Simulation summary

[PBEsol] trirutile Ta2VO6, ε_biax = +3% in the (001) plane (remark: not the ground state): net magnetization = 0.31 μB per atom
[PBEsol] MgVN2 [R-3m], spins alternating (0001) planes: net magnetization = 0.00 μB per atom
[PBEsol+U] nickel tantalate (NiTa2O6) [Cmmm, no. 65] (remark: not the ground state): net magnetization = 0.22 μB per atom
[LDA] Co5Ir [P4/mmm, no. 123]: net magnetization = 1.28 μB per atom
[r²SCAN] Co7Sn [Fm-3m, no. 225]: net magnetization = 1.45 μB per atom
[HSE06] Co4NiPt4Cu [Cm, no. 8], pressure: 3 GPa: net magnetization = 1.02 μB per atom
[PBEsol] CoAl2SO8 [Cmmm, no. 65], ε_biax = +1.6% in the (001) plane: net magnetization = 0.08 μB per atom
[MN15-L] CsIrF6 [R-3m, no. 166]: net magnetization = 0.25 μB per atom
[PBEsol] TiSi3VC5 [P3m1], on the lattice of TiSi3TaC5: net magnetization = 0.03 μB per atom
[rVV10] HfNbMoS6 [R3] (remark: not the ground state): net magnetization = 0.16 μB per atom
[r²SCAN] Co3IrNi4 [P4/mmm, no. 123]: net magnetization = 1.14 μB per atom
[PBEsol] Zr8Co6PdPt [P2/m, no. 10] (remark: doubtful): net magnetization = 0.11 μB per atom
[PBEsol] Mg2GdLi [I4/mmm, no. 139]: net magnetization = 0.00 μB per atom
[vdW-DF2] PuCoC2 [Amm2, no. 38], ε_biax = +2.25% in the (001) plane: net magnetization = 1.24 μB per atom
[WC] FeCoPtNi [P2/m, no. 10]: net magnetization = 1.35 μB per atom [measured: Fe0.25Co0.25Ni0.25Pt0.25 (alloy, Fm-3m): saturation moment per atom 1.456 μB (50 K, isothermal magnetization curve)]
[HSEsol] Fe3CoMn2 [C2/m, no. 12], ε_biax = +0.8% in the (001) plane: net magnetization = 2.90 μB per atom